DFT results

- cubic SrMoO₃ (strontium molybdenum trioxide) (space group Pm3̄m, #221), start: r²SCAN: G₀W₀@r2SCAN G0W0 quasiparticle weight at the Fermi level (r2SCAN starting point) 0.62, band narrowing at EF from r2SCAN to G0W0 7 %, occupied band width W_occ (G0W0 starting from r²SCAN) 1.93 eV
- hexagonal Li₅MgZnAs₃ (space group P6₃mc, #186): DD-RSH-CAM with spin-orbit coupling theoretical bandgap energy 2.0 eV
- orthorhombic BaAlON(101) surface (space group Pbca, #61): r2SCAN+rVV10 (remark: perhaps lowered by a distortion) surface energy σ 1.1 J/m2
- tetragonal PdPtZn₂ (space group P4/mmm, #123), spin-orbit: if heavy: the Boltzmann equation for a metal (on r2SCAN's electron-phonon coupling, with PBEsol's spin-orbit correction) phonon-limited electrical resistivity at 300 K (r2SCAN, including any spin-orbit correction) 3.90 μΩ·cm, r2SCAN electron-phonon resistivity at 300 K in the lowest-resistivity direction, including any SOC correction 2.96 μΩ·cm, ratio of worst-direction to best-direction resistivity in r2SCAN, after any SOC correction 1.57, electron MFP at 300 K (r²SCAN, incl. SOC correction if any) 32.6 nm, Drude relaxation time at 300 K (r2SCAN, with any spin-orbit correction) 25.1 fs, r2SCAN square-wire resistivity ρ (w = 8 nm, T = 300 K, any SOC correction included) 13.5 μΩ·cm
- cubic Sn₃S₄ (space group Pm3̄m, #221): DFT (r2SCAN) bulk elastic modulus 67 GPa
- ZrI2 (space group Pmn21): DFT (r2SCAN) volume 34 Å3/atom [experiment: volume 31.73 Å³/atom (diffraction)]
- rhombohedral PbHfO₃ (lead hafnium oxide) (space group R3c, #161): HSE06 with spin-orbit coupling Rashba character of the spin texture around the valence band maximum in HSE06 79 %
- Ti3P2Se (space group P63/mmc): DFT (r2SCAN) (remark: the magnetic order is undecided) total magnetic moment per atom 0.2 μB/atom